First-principles data

Task: estimate the PBEsol result for CsLiPbF6 (P312).
Answer: formation enthalpy -2.43 eV per atom

Q: What does PBEsol give for Rh3PdGa2 (P2/m, no. 10)?
A: The DOS near EF (about ±0.2 eV) is 0.688 states/eV per atom, the GH is 83.40 GPa, the Young's modulus E in the Hill approximation is 222.3 GPa, the Hill-averaged Poisson ratio is 0.333, the polycrystalline longitudinal elastic wave velocity vl is 5.450 km s⁻¹ and the polycrystalline shear wave velocity is 2.727 km s⁻¹.

As measured, unstrained HfPt3 (P63/mmc) has a volume of 15.83 Å³/atom (diffraction).
Task: estimate the LDA result for L12 HfPt3 (Pm-3m) (-0.75% biaxial strain in the (001) plane).
Answer: average volume per atom 15.3 A^3/atom

Q: What does LDA give for Zn3AsBrCl2 (Pm, no. 6)?
A: The directionally averaged hole effective mass (harmonic mean) is 0.273 m_e.

Task: estimate the HSE06 result for VMo6 (R-3m).
Answer: calculated electronic band gap 0.00 eV

Q: What does rSCAN give for SnC6Si (P3m1, no. 156) (remark: doubtful: it includes the strain energy of another functional's geometry)?
A: The formation enthalpy is 1.02 eV per atom.

Q: What does HSE06 give for Rb2MoF4Br2 (I4/mmm, no. 139)?
A: The calculated electronic band gap is 2.54 eV.

When In0.8Ga0.2As (alloy, F-43m) is measured, the highest zone-centre phonon is 250 cm⁻¹ (far-infrared reflectivity).
Q: What does PET-OMat-S (machine-learned potential) give for In4GaAs5 (I-4, no. 82) (remark: without LO-TO splitting)?
A: The top zone-centre optical mode is 225 cm-1.